First-principles data

[DFT-LDA] cubic Sr₂FeI₆ (space group Fm-3m), 4 GPa: length of lattice vector a = 10.12 Å, D_calc = 6.354 g cm⁻³, mean NN distance = 2.735 Å, shortest I–neighbor distance in the first coordination shell = 2.494 Å, distance from I to its farthest first-shell neighbor = 2.494 Å, (V − V_0)/V_0 = -8.680 %
[PET-OMat-S (machine-learned potential)] rhombohedral ZnSiN₂ (space group R-3m), lattice fixed to that of ZnGeN₂: c44 = 5.61 GPa, Poisson's ratio from the Hill-averaged bulk and shear moduli = 0.356, longitudinal wave speed c_L in a polycrystal = 5.930 km s⁻¹, transverse acoustic velocity v_T in polycrystalline form = 2.803 km s⁻¹, θ_D from elastic constants = 438.1 K
[PET-MAD-S 1.6 (machine-learned potential)] hexagonal Rb₃Cl₂Br (space group P-6m2): formation enthalpy = -2.16 eV atom⁻¹
[GFN1-xTB (tight binding)] In2GaAlN4 (space group P3m1), -1.2% uniaxial strain along [0001]: mean atomic volume = 14.8 Å^3/atom
[DFT (PBE)] trigonal YGaAl₂N₄ (space group P3m1), ε = -3% along [0001], all other strain components zero: strain energy = 11.19 meV atom⁻¹, axial stress under uniaxial loading (tensile positive) = -9.284 GPa
[MACE-MPA-0 (machine-learned potential)] trigonal Ge₂PbC₃ (space group P3m1), uniaxial [0001] strain of -2.25% (remark: doubtful: it relaxed to a cell whose proportions differ from the given one's by over 8%): strain energy = 2.719 meV atom⁻¹, axial stress under uniaxial loading (tensile positive) = -2.728 GPa
[PET-OMat-S (machine-learned potential)] Ti4CN3 (space group C2/m), +1.2% biaxial strain in the (001) plane: mean atomic volume = 9.9 Å^3/atom
[PET-MAD-S 1.6 (machine-learned potential)] monoclinic TaNbSe₃ (space group P2₁/m), 4 GPa: mean atomic volume = 19.7 Å^3/atom
[r2SCAN meta-GGA] orthorhombic AgGaSeS (space group I2₁2₁2₁), -3% biaxial (001) strain at constant perpendicular cell length (remark: doubtful): strain energy = 19.80 meV atom⁻¹
[r²SCAN+rVV10] hexagonal ZrMoTe₄ (space group P-6m2): density of states within about 0.2 eV of the Fermi energy = 0.211 states/eV per atom
[DFT (PBE)] rhombohedral Ti₃Mo₃Co₇ (space group R3m), under biaxial strain of +0.75% in the (11-20) plane: density of states within about 0.4 eV of the Fermi energy = 1.216 states/eV per atom
[HSE06 hybrid DFT] MnBi₂Te₄, sheet: largest local magnetic moment (spin contribution) = 4.431 Bohr magnetons
[DFT (PBEsol)] orthorhombic tridymite (SiO2) (space group C2221) (remark: without LO-TO splitting): highest-frequency Γ mode without LO–TO splitting = 1239 cm-1 [measured: SiO2 (rutile (stishovite), P42/mnm): highest zone-centre phonon 967 cm⁻¹ (Raman scattering)]
[DFT-LDA] orthorhombic LiFeAsO₄ (space group Pnma), lattice fixed to that of LiFePO₄: net spin moment = 0.57 μ_B/atom
[DFT (PBE)] CuCoPtNi (space group Pmmm), +0.75% biaxial strain in the (100) plane: density of states at the Fermi energy = 1.271 states/eV per atom, average v_F = 2.620 10⁵ m/s, DOS spin polarization near E_F = -63.76 %, largest local magnetic moment (spin contribution) = 1.773 Bohr magnetons
[HSE06@PBE] ordered InSe₀.₅S₀.₅, sheet, ε = +4.8% along the shortest lattice translation, zero transverse strain (remark: doubtful): electron affinity χ = 4.69 eV